crystal & symmetry & system & experiment & method & remark & result \\
\hline
monoclinic Zr2Pt3SSe9 & Cm & - & - & rMS-RPBEl & doubtful: it includes the strain energy of another functional's geometry & formation energy -0.68 eV/atom \\
tetragonal ytterbium palladium platinum antimonide Yb2PdPtSb2 & P-4m2 & - & - & GGA-PBEsol & - & formation energy -0.94 eV/atom \\
U3Si & I4/mmm & started as Fmmm & U3Si (Pm-3m): volume = 20.52 Å³/atom (diffraction) & GGA-PBEsol & - & average volume per atom 18.4 Å^3/atom \\
cubic Ca-La-Au-Cd compound CaLaAuCd & F-43m & - & - & GGA-PBEsol & without LO-TO splitting & ω_max(Γ) 168 cm⁻¹ \\